With r2SCAN+rVV10, we obtain for tetragonal BaWO4 an E_form of -2.90 eV/atom. Measurements on it find a formation enthalpy of -407 kcal/mol, or -2.94 eV/atom (298 K). With revPBE, we obtain for orthorhombic MgB4 (No. 62) a computed band gap of 0.35 eV. With optB86b-vdW, we obtain for monoclinic CuCd(SeO3)2 (No. 14) a unit-cell parameter a of 7.577 Å, a length of lattice vector b of 10.440 Å, a unit-cell edge length c of 7.210 Å and a lattice angle β of 93.74 degrees. With SCAN, we obtain for rock-salt SrS (Fm-3m) a unit-cell parameter a of 6.008 Å. Measurements on it find a = 6.024 Å (rock-salt (B1)). Calculations on rutile MgF2 (P42/mnm) with r2SCAN+D4 yield an isotropic shear modulus of 55.4 GPa, an isotropic Young's modulus of 142 GPa, an aggregate Poisson's ratio of 0.278, a second-order elastic constant C11 of 145 GPa, a second-order elastic constant C12 of 97.9 GPa and a second-order elastic constant C13 of 66.3 GPa. Measurements on it find a shear modulus of 54.31 GPa (rutile, single crystal, 298 K, Hill average from single-crystal constants, ultrasonic pulse), a Young's modulus of 138 GPa (298 K), a Poisson's ratio of 0.269, a C11 of 138 GPa (single crystal), a C12 of 88 GPa (single crystal) and a C13 of 61.5 GPa (tetragonal, single crystal, 298 K). With MACE-MPA-0 (a learned potential that was trained on PBE), at its own relaxed structure and not DFT's, we obtain for GaCl3 (C2/m) a V/N of 35.5 Å3/atom. In the lab, it shows a volume of 29.31 Å³/atom (diffraction). With PBE+D3, we obtain for wakefieldite-(Nd) (NdVO4) a unit-cell parameter a of 7.368 Å and a unit-cell edge length c of 6.443 Å. As measured, NdVO4 (I41/amd) has a = 7.329, c = 6.436 Å (zircon). With revPBE+D3, we obtain for MnP-type IrSi a unit-cell parameter a of 5.525 Å, a length of lattice vector b of 3.155 Å and a unit-cell edge length c of 6.286 Å. When it is measured, a = 5.558, b = 3.211, c = 6.273 Å (diffraction, on the paper's own axes). Calculations on orthorhombic LaPt (No. 63) with PBE+D3 yield a unit-cell parameter a of 3.937 Å, a length of lattice vector b of 11.014 Å and a unit-cell edge length c of 4.530 Å. In experiments on it, a = 3.974, b = 11.037, c = 4.558 Å (on the paper's own axes). With r²SCAN, we obtain for beta-tungsten oxide (W10O29) a magnetic moment per atom of 0.00 μB per atom. With vdW-DF2, we obtain for monazite-type EuPO4 a V/N of 12.9 Å3/atom. When it is measured, the volume is 11.73 Å³/atom (diffraction). Calculations on AgBiP2S6 (P-1) with MS2 (remark: it relaxed far from the starting structure) yield an E_form of -0.29 eV/atom.